First-principles data

MACE-MPA-0 (machine-learned potential) predicts that NaLiBi2O6 (sodium lithium bismuth oxide) (space group R3) has a c44 of 56.43 GPa, a Poisson's ratio (Voigt–Reuss–Hill average) of 0.261, an aggregate compressional wave velocity VP of 4.708 km/s, a polycrystalline transverse sound velocity of 2.676 km/s and a ΘD (elastic) of 376.2 K.

SCAN gives Ru7Rh intermetallic (space group Amm2) an electronic DOS in a window of about ±0.2 eV centered on the Fermi energy of 0.781 states/eV per atom.

GGA-PBEsol predicts that In2GaP2Sb (space group I4mm) (on the lattice of In2GaAs2Sb) has an electronic DOS in a window of about ±0.2 eV centered on the Fermi energy of 0.602 states/eV per atom.

r²SCAN predicts that ordered ZnS0.625Se0.375 (space group P3m1) (-1% biaxial strain parallel to (0001)) has a mh* (harmonic average over directions) of 0.450 mₑ, an E_strained − E_unstrained of 2.142 meV per atom and a ⟨σ∥⟩ (tension positive) of -1.579 GPa.

PET-MAD-S 1.6 (machine-learned potential) gives CuIn4 (space group I4/mmm) (+3% uniaxial strain along [001], other dimensions held) (remark: doubtful: it relaxed to a cell whose proportions differ from the given one's by over 8%) an E_strained − E_unstrained of 2.724 meV per atom and a tension-positive uniaxial stress of 1.289 GPa.

PET-MAD-S 1.6 (machine-learned potential) gives BaPtSi3 (space group I4mm) (-1.5% uniaxial strain along [001], other dimensions held) a min. optical phonon freq. at Γ (imag. as negative) of 117.7 1/cm.

GGA-PBEsol gives Nb3AsP2 (space group Fdd2) an E_form of -0.97 eV atom⁻¹.

r²SCAN predicts that MgZnSn4O10 (magnesium zinc tin oxide) (space group Amm2) (-1% biaxial strain parallel to (001)) has a lattice constant a of 10.15 angstrom, a cell length b of 3.905 angstrom, a unit cell dimension c of 10.42 angstrom, a ρ of 5.823 g/cc, a mean nearest-neighbor separation of 2.008 angstrom and a minimum first-shell distance around Zn of 1.956 angstrom.

PET-MAD-S 1.6 (machine-learned potential) gives GaAlAsSb (space group P3m1) a VRH shear modulus G of 32.57 GPa, an E_Hill of 81.91 GPa, a c11 of 99.89 GPa, a c12 of 36.49 GPa, a c13 of 27.05 GPa and a c33 of 127.1 GPa.

MEAM (force field) predicts that titanium nitride (+1.5% biaxial strain parallel to (001)) has an E_strained − E_unstrained of 8.809 meV per atom and a ⟨σ∥⟩ (tension positive) of 9.453 GPa.

WC gives NbNiAl2 intermetallic (space group I-4m2) (uniaxial strain ε = +1% along [100]) a calculated bandgap of 0.00 eV.

DFT-LDA gives SnGeSeTe (space group R3m) a calculated bandgap of 0.26 eV.

GGA-PBE gives Tm3Fe4Si4 (space group Immm) an E_form of -0.58 eV atom⁻¹.

DFT-LDA gives ordered Nb0.75Ta0.25Co3 (space group R-3m) an electronic DOS in a window of about ±0.4 eV centered on the Fermi energy of 1.037 states/eV per atom.

GGA-PBE predicts that GeC2O6 (space group C2) has a polycrystalline transverse sound velocity of 4.430 km/s and a ΘD (elastic) of 696.4 K.

PBE+D3(BJ) gives orthorhombic silicon disulfide (space group Ibam) ((001) in-plane biaxial strain of +2.4%, no out-of-plane cell relaxation) a mh* (harmonic average over directions) of 1.713 mₑ, an E_strained − E_unstrained of 1.963 meV per atom and a ⟨σ∥⟩ (tension positive) of 0.499 GPa.

DFT-LDA predicts that HfSi5C6 (space group P3m1) has a conduction-band effective mass of 0.45 mₑ.

GGA-PBE gives CuAu-ordered GaAlN2 (space group P-4m2) (-3% uniaxial strain along [001]) (remark: without LO-TO splitting) a top zone-centre optical mode of 667 1/cm.

r²SCAN+rVV10 predicts that hafnium disulfide (space group P-3m1) (cell parameters taken from HfSe2) has a min. optical phonon freq. at Γ (imag. as negative) of 142.1 1/cm.

MACE-MPA-0 (machine-learned potential) predicts that PbZrO2Se (space group P4/mmm) (at 10 GPa) has an atomic volume of 17.8 Å³ per atom.

GGA-PBE gives Ge3Si7 (space group Cm) (-0.8% uniaxial strain along [010]) a mh* (harmonic average over directions) of 0.174 mₑ, an E_strained − E_unstrained of 0.607 meV per atom and a tension-positive uniaxial stress of -1.161 GPa.

GGA-PBEsol predicts that Li2Sr6SbAsO12 (space group R-3) ((11-20) in-plane biaxial strain of +1.6%, no out-of-plane cell relaxation) has a conduction-band effective mass of 0.42 mₑ.

MACE-MPA-0 (machine-learned potential) gives KBiRu2O6 (space group P4/mmm) a bulk modulus K of 160 GPa.

HSE06@PBE predicts that gallium phosphide has a calculated direct band gap of 2.712 eV. Experimentally, it has a smallest direct gap of 2.88 eV (0 K).

DFT-LDA predicts that AlB3N4 (space group P-4m2) (-1.5% biaxial strain parallel to (110)) has a calculated direct band gap of 3.224 eV.

EAM (force field) predicts that FePt2Ni intermetallic (space group Pmmm) (ε = +2.4% along [001], all other strain components zero) has an E_strained − E_unstrained of 6.725 meV per atom and a tension-positive uniaxial stress of 6.931 GPa.

PBE+rVV10L gives Ba3Zr3Sn2C2 (space group P-4m2) (remark: doubtful: it includes the strain energy of another functional's geometry) an E_form of 0.01 eV atom⁻¹.

DFT-LDA gives bct C (space group I4/mmm) a ΘD (elastic) of 2043 K. When C (diamond, Fd-3m) is measured, the Debye temperature is 2200 K (approximate value).

HSE gives WMoSe2S2 (space group P-6m2) a calculated bandgap of 0.98 eV. Experiment gives WMoSe2S2 (alloy, P63/mmc) an optical gap of 1.74 eV (nanostructure, UV-Vis absorbance).

r²SCAN predicts that Ta2NbAl9 intermetallic (space group C2/m) has a ⟨dNN⟩ (Ta site, 12-fold coordination) of 2.813 angstrom.

GGA-PBE predicts that CuZnAlBi2 intermetallic (space group Pmmm) has an atomic volume of 23.8 Å³ per atom.

PW91 predicts that SrCaSn2O6 (strontium calcium tin oxide) (space group P4/mmm) (remark: doubtful: it includes the strain energy of another functional's geometry) has an E_form of -2.20 eV atom⁻¹.